First-principles data

Na$_2$GeO$_3$ (Cmc2$_1$), +1.5% (001) biaxial strain / DFT-PBEsol / cell length a: 11.06 Å / unit-cell edge length b: 6.362 Å / lattice constant c: 4.858 Å / ρ: 3.239 g/cm3 / mean nearest-neighbour distance: 1.952 Å / smallest first-neighbour distance of oxygen: 1.735 Å; vs lab value: Na2GeO3 (Cmc21): a = 10.845, b = 6.224, c = 4.918 Å (diffraction, on the paper's own axes); unstrained Na2GeO3 (Cmc21): density 3.31 g/cm³ (295 K)
In2SSeTe, nanosheet / DFT-PBE / mean nearest-neighbour distance: 2.740 Å / distance between the outermost atomic planes: 6.730 Å / cell length a: 4.027 Å / ⟨d$_{NN}$⟩ (In site, 3-fold coordination): 2.641 Å
CdZnSSe (P3m1), at p = 4 GPa / Stillinger-Weber (force field) / volume per atom: 22.4 Å3/atom
CsBiF$_6$ (R-3), +1% biaxial strain parallel to (0001), zero out-of-plane strain / DFT-PBE / calculated energy band gap: 2.91 eV
ZrTi4N5 (I4/m), +2% biaxial strain in the (001) plane, other dimensions held / DFT-PBEsol / electronic DOS in a window of about ±0.2 eV centered on the Fermi energy: 0.440 states/eV per atom / strain energy per atom: 16.48 meV/atom / average in-plane stress (σ$_{xx}$ + σ$_{yy}$)/2 (tensile > 0): 12.78 GPa
GaSbSeTe2 (R3m) / PBE+D3(BJ) / volume per atom: 27.0 Å3/atom
CoCuAl (Imma) / EAM (force field) / Hill-averaged shear modulus G$_H$: 46.27 GPa / polycrystalline Young's modulus (Hill): 123.0 GPa / isotropic Poisson ratio (VRH): 0.330 / longitudinal wave speed c$_L$ in a polycrystal: 5.500 km s⁻¹ / transverse wave speed c$_T$ in a polycrystalline solid: 2.773 km s⁻¹ / Θ$_D$ (elastic): 386.4 K
double perovskite MgLa$_2$TiO$_6$, under uniaxial strain of +3% in the [100] direction, other dimensions fixed / DFT-PBE / strain energy per atom: 9.110 meV/atom / uniaxial stress (+ tensile, − compressive): 7.772 GPa
HgInGaTe$_4$ (I-4), +2.25% (001) biaxial strain / DFT-PBE / effective mass of electrons: 0.08 m0
MgCdW$_2$O$_8$ (P2) / CHGNet 0.3.0 (machine-learned potential) / Hill-averaged shear modulus G$_H$: 31.88 GPa / polycrystalline Young's modulus (Hill): 86.90 GPa / isotropic Poisson ratio (VRH): 0.363 / longitudinal wave speed c$_L$ in a polycrystal: 4.583 km s⁻¹ / transverse wave speed c$_T$ in a polycrystalline solid: 2.127 km s⁻¹ / Θ$_D$ (elastic): 308.0 K
MnSe (P6$_3$/mmc) / DFT-r2SCAN (remark: without LO-TO splitting) / highest phonon wavenumber at q = 0 (without LO–TO splitting): 218 cm^-1
In$_4$Se$_3$S (P3m1) / PBE+D3(BJ) / elastic modulus C$_{13}$: 13.71 GPa / elastic modulus C$_{33}$: 36.96 GPa / elastic modulus C$_{44}$: 11.17 GPa
Fe$_2$CoPd$_2$Ni$_3$ (C2/m) / EAM (force field) (remark: without LO-TO splitting) / highest phonon wavenumber at q = 0 (without LO–TO splitting): 286 cm^-1
beta1-PdZn, -1.6% uniaxial strain parallel to [001] / rVV10 / electronic DOS in a window of about ±0.2 eV centered on the Fermi energy: 0.235 states/eV per atom / avg. Fermi velocity v$_F$: 10.57 10⁵ m/s / strain energy per atom: 0.708 meV/atom / uniaxial stress (+ tensile, − compressive): -0.995 GPa
KZnLuH$_6$ (P3m1) / HSE06@PBE / calculated minimum direct band gap: 2.595 eV
SnGe$_3$O$_8$ (P2), under uniaxial strain of +2% in the [001] direction, other dimensions fixed / DFT-r2SCAN / strain energy per atom: 4.982 meV/atom / uniaxial stress (+ tensile, − compressive): 8.604 GPa
MgZn$_2$O$_3$ (Imm2), +1% (001) biaxial strain / SevenNet-l3i5 (machine-learned potential) / volume per atom: 12.4 Å3/atom
MnZn$_4$ (Im-3m), +2% uniaxial strain parallel to [001] / LDA (VWN) (remark: not the ground state) / maximum local spin moment: 2.568 Bohr magnetons
AgAl5S8 (F-43m) / HSE06@PBE / calculated energy band gap: 2.39 eV
Nb$_2$AsP (Pc) / MACE-MPA-0 (machine-learned potential) / volume per atom: 16.5 Å3/atom
SnO, sheet / DFT-HSE06 / E$_{vac}$ − E$_{VBM}$: 5.99 eV
CdZnCl$_4$, free-standing 2D crystal / DFT-PBEsol / E$_{vac}$ − E$_{CBM}$: 3.61 eV
CuAl$_5$ (Amm2) / MACE-MPA-0 (machine-learned potential) / E$_{form}$: 0.00 eV atom⁻¹
PtCoOSe (R3m), +2.25% uniaxial strain parallel to [1-100] / PW91 (remark: doubtful) / electronic DOS in a window of about ±0.2 eV centered on the Fermi energy: 0.491 states/eV per atom
TiO$_2$ (P4$_2$/nmc), constrained to the ZrO$_2$ lattice / DFT-PBE / hole conductivity effective mass (directional harmonic mean): 1.200 m0; vs lab value: unstrained TiO2 (anatase, I41/amd): hole mass 0.8 m_e
L12 Ni$_3$Ge (Pm-3m) / DFT-PBE / K$_0$: 193 GPa
CoAl$_3$ (P4/mmm), under uniaxial strain of +2.4% in the [100] direction, other dimensions fixed / EAM (force field) / strain energy per atom: 4.004 meV/atom / uniaxial stress (+ tensile, − compressive): 3.384 GPa
WMoS$_2$Se$_2$ (P-6m2), +1% (0001) biaxial strain / GW (G0W0@PBE) / calculated energy band gap: 1.11 eV; vs lab value: WMoS2Se2 (alloy, P63/mmc): optical gap 1.74 eV (nanostructure, UV-Vis absorbance)
Pb4SSeTe2 (No. 25), biaxial ε∥ = +1.6%, (010) plane / DFT-PBEsol (remark: doubtful: the gap is so narrow that the bands may be inverted) / effective mass of electrons: 0.12 m0
WSe$_2$, free-standing 2D crystal / optB88-vdW / E$_{vac}$ − E$_{CBM}$: 3.77 eV
YGaAl$_2$N$_4$ (P3m1) / MACE-MPA-0 (machine-learned potential) (remark: doubtful: the cell is unstable against strain in DFT) / elastic modulus C$_{11}$: 249.8 GPa / elastic modulus C$_{12}$: 90.33 GPa / elastic modulus C$_{13}$: 93.90 GPa / elastic modulus C$_{33}$: 240.6 GPa / elastic modulus C$_{44}$: -112.6 GPa
AgCu5Sn2 (Amm2) / SevenNet-l3i5 (machine-learned potential) / E$_{form}$: 0.04 eV atom⁻¹